Simulation summary

| crystal | space group | case | observed | functional | remark | result |
|---|---|---|---|---|---|---|
| Ta2Ag | P-3m1 | - | - | MACE-MPA-0 (machine-learned potential) | - | formation enthalpy 0.4 eV atom⁻¹ |
| tetragonal B7N6Sb | I-4m2 | - | - | SevenNet-l3i5 (machine-learned potential) | without LO-TO splitting | highest-frequency Γ mode without LO–TO splitting 1116 cm⁻¹ |
| hexagonal TiMoN2 | P-6m2 | -1% equibiaxial strain in (10-10) | - | optB88-vdW | - | DOS within ~0.2 eV of EF 0.358 states/eV per atom; ⟨vF⟩ 2.111 10⁵ m/s |
| orthorhombic TiNbN2 | Imma | - | - | DFT (r2SCAN) | - | DOS within ~0.4 eV of EF 0.425 states/eV per atom |
| tetragonal Pb2TeS | P4/mmm | - | - | SevenNet-l3i5 (machine-learned potential) | - | G_Hill 19.77 GPa; E_VRH 50.94 GPa; elastic stiffness constant C11 67.57 GPa; elastic stiffness constant C12 42.19 GPa; elastic stiffness constant C13 11.18 GPa; elastic stiffness constant C33 97.16 GPa |
| A15 V3Si | Pm-3n | under 8 GPa | V3Si (Pm-3n) at ambient pressure: band gap = 0 eV (a metal, no gap) | DFT-PBEsol | - | theoretical band gap 0.0 eV |
| trigonal PbTaCSn | P3m1 | - | - | PET-OMat-S (machine-learned potential) | doubtful: it includes the strain energy of another functional's geometry | formation enthalpy 0.6 eV atom⁻¹ |
| monoclinic HfZrS4 | P2/m | - | - | PBE+D3(BJ) | - | a-axis lattice constant 5.735 angstrom; b 3.618 angstrom; lattice parameter c 6.262 angstrom; theoretical density 5.087 g cm⁻³; average nearest-neighbour interatomic distance 2.539 angstrom; lattice parameter β (conventional cell) 90.03 ° |
| orthorhombic SnTeO4 | Cmmm | - | - | rSCAN | doubtful: it includes the strain energy of another functional's geometry | formation enthalpy -1.4 eV atom⁻¹ |
| monoclinic SiO2 | C2 | - | SiO2 (amorphous): electron mass = 0.5 m_e (film, tunnelling effective mass, thermally grown thin oxide, Fowler-Nordheim tunnelling) | GLLB-SC | - | electron band mass 0.64 m0 |
| SnGeO4 | Cmmm | +2% biaxial strain in the (001) plane, other dimensions held | - | DFT (LDA) | - | theoretical band gap 0.8 eV |
| monoclinic Ga3AlN4 | Cm | - | Ga3AlN4 (alloy, P63mc): band gap = 3.95 eV (film, 106 nm, 300 K, spectroscopic ellipsometry) | HSE06@PBE | - | theoretical lowest direct band-gap energy E_dir 3.747 eV |